Simulation summary

DFT (LDA) gives Cd3HgS2Se2 [R3m] (+1.12% shear strain between [0001] and [11-20]) a calculated band gap of 0.00 eV.
DFT-r2SCAN gives K1 Po2 Y1 [#194] (remark: without LO-TO splitting) a highest zone-center phonon frequency of 173 cm⁻¹.
DFT-PBEsol predicts that NaAlSe2 [C2] (+2.4% uniaxial strain along [010]) (remark: without LO-TO splitting) has a highest zone-center phonon frequency of 436 cm⁻¹.
PET-MAD-S 1.6 (machine-learned potential) gives PbGe [P63mc] a volume of 32.3 Å³ per atom.
r2SCAN+SOC gives Ag2 Pb1 Te3 [#44] a volume of 34.6 Å³ per atom.
When ZrO2 (phase not stated) is measured, the band gap is 5.8 eV. HSEsol gives rutile-type zirconium dioxide [#136] a calculated band gap of 5.22 eV.
Experimentally, unstrained KNbO3 (R3m) has a highest zone-centre phonon of 600 cm⁻¹ (A1(TO) frequency). DFT-PBEsol gives rhombohedral potassium niobium oxide (+0.75% uniaxial strain along [1-100]) (remark: doubtful: the cells may differ in a second way, such as a distortion that only some of them made, so their differences needn't come from the stated change; without LO-TO splitting) a highest zone-center phonon frequency of 572 cm⁻¹.
In experiments on Bi2Te3 (R-3m), the formation enthalpy is -77.4 kJ/mol, or -0.16 eV/atom (298 K). r2SCAN+D4 gives Bi$_2$Te$_3$ (bismuth(III) telluride) [#62] (remark: doubtful: it includes the strain energy of another functional's geometry) a formation energy of -0.22 eV per atom.
rVV10 predicts that Bi4 Ca1 O8 Sr1 [#8] (+1.2% biaxial strain in the (100) plane) has an energy relative to the unstrained cell of 1.309 meV/atom and a mean in-plane stress, positive in tension of 0.974 GPa.
DFT-PBEsol predicts that TaCu2In [Fm-3m] (+1% biaxial strain in the (110) plane) has a volume of 15.2 Å³ per atom.
DFT-r2SCAN predicts that La1 Sb1 Si2 [#123] has a calculated band gap of 0.00 eV.
PET-OMat-S (machine-learned potential) predicts that RbCdP [P63/mmc] (on the lattice of KCdP) has a lowest optical phonon at the zone centre (negative if imaginary) of 50.74 cm⁻¹.
DFT-r2SCAN predicts that Ca1 Cl2 Cs2 I2 [#139] has a mean electronic relative permittivity of 2.582, a long-wavelength refractive index (mean over directions) of 1.607 and a birefringence (extraordinary less ordinary index) of -0.053.
DFT-r2SCAN gives Co1 Fe1 Si1 Ti1 [#216] (-0.75% biaxial strain in the (001) plane) a lowest optical phonon at the zone centre (negative if imaginary) of 247.1 cm⁻¹.
DFT-r2SCAN predicts that VPt [P4/mmm] (+2% biaxial strain in the (001) plane) has a strain normal to the (001) plane of -1.410 %.
PET-OMat-S+D3(BJ) (machine-learned potential) predicts that Cd3 Se4 Zn1 [#160] (at 3 GPa) has a volume of 25.8 Å³ per atom.
SevenNet-l3i5 (machine-learned potential) gives Cs2 Ge1 H6 O6 [#148] (remark: doubtful: it relaxed to a cell whose proportions differ from the given one's by over 8%; without LO-TO splitting) a highest zone-center phonon frequency of 3655 cm⁻¹.
DFT-r2SCAN gives Hf1 Nb1 O8 Sr1 V1 [#8] a calculated band gap of 3.72 eV.
DFT-PBEsol predicts that Ir2NiAu2 [R-3m] has a calculated band gap of 0.00 eV.
Experiment gives LiCl (rock-salt, Fm-3m) a density of 2.068 g/cm³ (298 K). DFT-r2SCAN predicts that LiCl [P63/mmc] has a lattice constant a of 4.162 Å, a lattice constant c of 5.235 Å, a density of 1.793 g/cm³, a mean distance to the nearest neighbour of 2.403 Å and a mean distance from Li to its 5 nearest neighbours of 2.489 Å.
DFT-PBEsol predicts that Cu1 Rh1 S2 [#166] has a lowest optical phonon at the zone centre (negative if imaginary) of 93.35 cm⁻¹.
DFT-HSE06 predicts that Cu3 Mo1 [#25] has a density of states within about 0.2 eV of the Fermi level of 0.450 states/eV per atom and a mean Fermi velocity of 3.979 10⁵ m/s.
DFT-r2SCAN predicts that Ge2 Pt3 Si1 Ti3 [#119] has a lowest optical phonon at the zone centre (negative if imaginary) of 93.47 cm⁻¹.
WC predicts that Cr3Si-type Ti$_3$Pt has a density of states within about 0.2 eV of the Fermi level of 1.272 states/eV per atom.